Simulation summary

Crystal; Symmetry; experimental value; Functional; Volume [Å³ per atom]
Ac2CoMnO6; #225; -; r²SCAN+U; 12.2
Tl2InVF6; #2; -; r²SCAN+U; 17.9
HfTaNiSi2; C2/m; -; r2SCAN meta-GGA; 14.7
AgAu6Sb; #69; -; r2SCAN meta-GGA; 18.4
Sr12As5N2; #12; -; r²SCAN+rVV10; 32.7
Ni2IrS4; Imma; -; r2SCAN meta-GGA; 15.8
CaPtCuGe2; #119; -; r2SCAN meta-GGA; 18.1
Ti2Pd5Au; #55; -; r2SCAN meta-GGA; 15.2
Sr2MgPt2Sn3; #8; -; r2SCAN meta-GGA; 24.6
CsBiMgSe3; #11; -; r²SCAN+rVV10; 33.7
Ba2RhNpS6; #12; -; r2SCAN meta-GGA; 24.4
Cu2MnGe; P4/mmm; -; r2SCAN meta-GGA; 13.0
Sr5Co2F16; #68; -; r²SCAN+U; 14.8
LuMnSi; #62; volume = 17.65 Å³/atom (diffraction); r2SCAN meta-GGA; 17.9
Ti4GaSbN2; P-6m2; -; r2SCAN meta-GGA; 13.8
sederholmite (NiSe); -; volume = 15.55 Å³/atom (diffraction); r2SCAN meta-GGA; 16.1